{"formula": "O6Pb2SnTi", "sg": "No. 123", "xc": "PBE", "average volume per atom [Å^3/atom]": 13.3}
{"formula": "Bi2O8PTa", "sg": "No. 8", "xc": "PBE", "average distance from the Bi site to its first coordination shell [Å]": 2.457}
{"formula": "PdCr2RuP4", "sg": "P-3m1", "xc": "PBE", "average volume per atom [Å^3/atom]": 13.7}
{"formula": "beta-Si3N4", "sg": "P63/m", "xc": "r2SCAN+D4", "formation energy per atom [eV atom⁻¹]": -1.39, "measured": "formation enthalpy -828 kJ/mol (powder, 298.15 K, fluorine combustion calorimetry)"}